At the r2SCAN+rVV10 level, bismuth arsenide (No. 62) (spin-unpolarized) shows a volumetric mass density of 8.59 g/cm3, a cohesive energy of 2.81 eV/atom and a total DOS at the Fermi energy of 0.013 per eV per atom.

According to DFT-r2SCAN, Co2Pd3ZnAl3 (I4mm) (remark: the magnetic order is undecided) has a magnetic moment of 0.38 μB per atom.

According to DFT-r2SCAN, SrAuSnF7 (Pma2) has a volumetric mass density of 5.89 g/cm3, a decomposition energy ΔE_d (compound minus competing phases) of 42 meV/atom and a cohesive energy of 4.25 eV/atom.

At the r2SCAN+rVV10 level, Cr2Sn2S5 (P-1) shows an enthalpy of formation of -0.76 eV/atom.

At the r2SCAN+U level, Mg5VO6 (No. 12) shows a spin-spiral stabilization energy relative to the most stable collinear configuration of 0.0 meV per magnetic atom, a deviation from collinearity of the nearest mutually rotated spins in the spin spiral of 0.00 deg and a twist rate of the spin spiral of 0 ° per nm.

At the r2SCAN+U level, Lu2NiO5 (Cmcm) shows a volume of 12.4 Å3/atom.

According to r2SCAN+rVV10, TiSn2O4 (No. 135) has a calculated electronic band gap of 1.17 eV. In the lab, it shows a band gap of 1.5 eV (powder, surface photovoltage spectroscopy).

According to HSE06+D3, Bi2NiHfO6 (No. 14) has a calculated electronic band gap of 4.06 eV.

According to DFT-r2SCAN, PtGa2 (No. 85) has a volume of 17.1 Å3/atom. As measured, PtGa2 (Fm-3m) has a volume of 17.21 Å³/atom (diffraction).

At the DFT-r2SCAN level, SrCrSnAs2 (No. 57) (remark: the magnetic order is undecided) shows a magnetic moment of 0.59 μB per atom.

According to DFT-r2SCAN, U2TiC2 (C2) (remark: the magnetic order is undecided) has a magnetic moment of 0.00 μB per atom.

At the DFT-r2SCAN level, NbInSn (No. 10) (spin-unpolarized) shows an enthalpy of formation of 0.04 eV/atom.